Formula & Symmetry & System & Method & Remark & Highest phonon wavenumber at q = 0 (without LO–TO splitting) [cm^-1] & experimental value \\
\hline
B19 MoRh & Pmma & - & HISS & without LO-TO splitting & 231 & - \\
lanthanum yttrium gallium silicide (LaYGaSi) & #38 & - & DFT-PBEsol & without LO-TO splitting & 285 & - \\
calcium bismuth bromide (Ca₂BiBr) & #166 & - & PET-MAD-S 1.6 (machine-learned potential) & without LO-TO splitting & 205 & - \\
yttrium titanium nitride (YTiN₂) & #166 & - & PET-OMat-S (machine-learned potential) & without LO-TO splitting & 560 & - \\
CaAu₂SiTe₄ & #121 & - & DFT-PBEsol & without LO-TO splitting & 335 & - \\
CaAu₂SiSe₂Te₂ & #5 & - & PET-OMAD-S+D3(BJ) (machine-learned potential) & without LO-TO splitting & 410 & - \\
BaAgSeF & P4/nmm & +3% uniaxial strain along [100], other dimensions held & DFT-PBEsol & without LO-TO splitting & 252 & - \\
ZnSr₂O₂Br₂ & #12 & - & MACE-MPA-0 (machine-learned potential) & without LO-TO splitting & 659 & - \\
In₅As₃SO₂ & #25 & - & DFT-r2SCAN & without LO-TO splitting & 509 & - \\
yttrium nickel mercury germanide (YNiHgGe₂) & #119 & +2.25% biaxial strain parallel to (001), zero out-of-plane strain & DFT-HSE06 & without LO-TO splitting & 264 & - \\
MoN2F4 & P-1 & at 1 GPa & rVV10 & without LO-TO splitting & 2323 & - \\
SnSSe & #9 & - & DFT-r2SCAN & without LO-TO splitting & 347 & - \\
strontium magnesium phosphide (SrMg₂P₂) & #164 & - & PET-OMAD-S (machine-learned potential) & without LO-TO splitting & 308 & - \\
nickel platinum hydride (NiPtH₆) & #148 & - & DFT-HSE06 & without LO-TO splitting & 2123 & - \\
TiRuAl6 & P4/mmm & - & HISS & without LO-TO splitting & 396 & - \\
MgSrNI & #187 & - & DFT-PBEsol & without LO-TO splitting & 466 & - \\
SnPbSSe & #12 & - & DFT-r2SCAN & without LO-TO splitting & 198 & - \\
ordered Mg₀.₂Zn₀.₈S₀.₆Te₀.₄ & #119 & - & DFT-PBEsol & without LO-TO splitting & 336 & - \\
wurtzite zinc selenide & #186 & - & DFT-PBEsol & without LO-TO splitting & 214 & ZnSe (zinc blende, F-43m): highest zone-centre phonon = 205 cm⁻¹ (powder, 300 K, Raman scattering) \\
Ba-Hf-Au-Ga compound BaHfAu₂Ga₂ & #187 & - & PET-OMat-S (machine-learned potential) & without LO-TO splitting & 191 & - \\
CdHgZn2Se4 & Cm & +2% uniaxial strain along [100] & PET-MAD-S 1.6+D3(BJ) (machine-learned potential) & without LO-TO splitting & 212 & - \\
calcium bismuth oxide (Ca₄Bi₆O₁₃) & #38 & pressure: 20 GPa & DFT-HSE06 & without LO-TO splitting & 783 & - \\
AlHf4N4 & I4/m & on the lattice of ScHf4N4 & PET-OMat-S (machine-learned potential) & without LO-TO splitting & 512 & - \\
GaAl4P2As3 & Imm2 & - & DFT-PBEsol & without LO-TO splitting & 438 & - \\
ordered In₀.₅Ga₀.₁₂₅Al₀.₃₇₅As & #119 & - & PET-MAD-S 1.6+D3(BJ) (machine-learned potential) & without LO-TO splitting & 349 & - \\
thallium indium disulfide-II & #166 & - & DFT-PBEsol & without LO-TO splitting & 268 & - \\
barium hafnium oxide (Ba₆HfO₈) & #225 & pressure: 1 GPa & DFT-r2SCAN & without LO-TO splitting & 559 & - \\
YScV2O8 & I-4 & +1.5% biaxial strain in the (001) plane, other dimensions held & DFT-r2SCAN & without LO-TO splitting & 823 & - \\
Be2Sn2PAs3 & C2 & - & DFT-HSE06 & without LO-TO splitting & 557 & - \\
ordered Ga₀.₅Al₀.₅Sb & #26 & - & DFT (LDA) & without LO-TO splitting & 326 & - \\
indium platinum silicide (InPt₂Si₂) & #12 & - & DFT-r2SCAN & without LO-TO splitting & 407 & - \\
V-Mo-Cr compound V₂MoCr & #225 & uniaxial strain ε = -0.75% along [110] & MACE-MPA-0 (machine-learned potential) & without LO-TO splitting & 266 & - \\